formula  symmetry  experiment  functional  calculated E_g^dir [eV]
lanthanum scandium oxide  Imma  LaScO3 (Pnma): band gap = 6.0 eV (onset of optical conductivity)  HSE06  5.610